## Sb₂Al₂NAs₃ (space group P-4m2, tetragonal)
SevenNet-l3i5 (machine-learned potential) results
atomic volume: 24.2 A^3/atom

## cinnabar (HgS) (space group P3₂21, trigonal), [1-100], [11-20] shear strain component = +1.5%
HSE06+D3 results
electron effective mass: 0.54 m_e
measured: unstrained HgS (sphalerite, F-43m): electron mass 0.045 m_e

## Ba2In5Al3 (space group P-4m2), at 1 GPa
DFT-r2SCAN results
remark: doubtful
average DOS within approximately ±0.2 eV of the Fermi level: 0.254 states/eV per atom

## TiAu₂K₂Te₄ (space group C222, orthorhombic)
DFT-PBEsol results
remark: without LO-TO splitting
ω_max(Γ): 279 cm^-1

## NbTaS₄ (space group Cm, monoclinic)
vdW-DF-cx results
remark: doubtful: it includes the strain energy of another functional's geometry
relative energy E_rel (reference: Pm ordering): 1.235 meV atom⁻¹

## Ti₃C (space group Pnma, orthorhombic)
HISS results
atomic volume: 13.1 A^3/atom

## Re₃TaS₅Te₃ (space group Pm, monoclinic)
r²SCAN+D3(BJ) results
theoretical bandgap: 0.00 eV

## IrTaNb₂O₈ (space group Imm2, orthorhombic)
DFT-PBEsol results
average DOS within approximately ±0.4 eV of the Fermi level: 0.344 states/eV per atom

## LiCuBi2O2S2 (space group P-4m2)
HSE06+D3(BJ) results
electron effective mass: 0.30 m_e

## Ba2SrRu3O9 (space group R-3m), at 3 GPa
DFT-r2SCAN results
volumetric strain: -2.271 %

## theta-Al2Cu (space group I4/mcm), -1.5% uniaxial strain along [100]
DFT (LDA) results
atomic volume: 13.9 A^3/atom
measured: unstrained Al2Cu (I4/mcm): volume 14.96 Å³/atom (diffraction)

## CdSn5Te6 (space group C2/m), +2% biaxial strain in the (001) plane
DFT-r2SCAN results
a: 7.892 Å
b: 13.68 Å
lattice parameter c: 7.619 Å
density: 6.329 g/cc
⟨d_NN⟩: 3.143 Å
minimum first-shell distance around Sn: 3.174 Å

## SnNi₅ (space group Cmmm, orthorhombic), under biaxial strain of +1% in the (001) plane
DFT-r2SCAN results
a: 3.713 Å
b: 10.72 Å
lattice parameter c: 3.595 Å
density: 9.567 g/cc
⟨d_NN⟩: 2.480 Å
minimum first-shell distance around Ni: 2.428 Å

## Li₂IrMg (space group I4/mmm, tetragonal)
DFT-HSE06 results
remark: doubtful
average DOS within approximately ±0.2 eV of the Fermi level: 0.305 states/eV per atom
mean Fermi speed: 8.034 10⁵ m/s

## FePdSrSb₂ (space group F222, orthorhombic)
PET-OMat-S (machine-learned potential) results
θ_D from the mean sound velocity: 213.1 K

## Sb8S9 (space group R-3m), -2.4% uniaxial strain along [1-100], other dimensions held
SevenNet-l3i5+D3(BJ) (machine-learned potential) results
ΔE vs. the undeformed cell: 3.880 meV atom⁻¹
applied uniaxial stress (σ > 0 for tension): -2.204 GPa

## Co2IrAl4 (space group R-3m)
DFT-r2SCAN results
density: 7.417 g/cc
⟨d_NN⟩: 2.424 Å
a: 4.082 Å
lattice parameter c: 19.46 Å
mean distance between the iridium site and the 14 closest atoms: 2.667 Å

## CuAu-I-type MnPt, under biaxial strain of +3% in the (100) plane
DFT-PBEsol results
remark: doubtful: the run may have ended in a false, metastable or unconverged electronic or spin state
average DOS within approximately ±0.4 eV of the Fermi level: 0.607 states/eV per atom

## Sn₂InFe₃ (space group P6/mmm, hexagonal), P = 8 GPa
DFT-r2SCAN results
average DOS within approximately ±0.4 eV of the Fermi level: 0.387 states/eV per atom
largest atomic spin magnetic moment: 2.255 μ_B

## Hg₄Mg₂SSe₅ (space group P3m1, trigonal)
DFT-r2SCAN results
atomic volume: 27.9 A^3/atom

## Zn₃BeSe₂Te₂ (space group Pmm2, orthorhombic)
DFT-PBEsol results
atomic volume: 23.6 A^3/atom

## Ga₂Ba₃O₆ (space group R-3c, rhombohedral)
DFT-PBEsol results
hole conductivity effective mass (directional harmonic mean): 2.921 m_e

## Li₃AsO₄ (space group P-43n, cubic), under biaxial strain of +3% in the (001) plane
DFT-PBEsol results
electron effective mass: 0.56 m_e

## Mo₃Ti₄ (space group Cm, monoclinic)
PET-MAD-S 1.6 (machine-learned potential) results
incompressibility: 145 GPa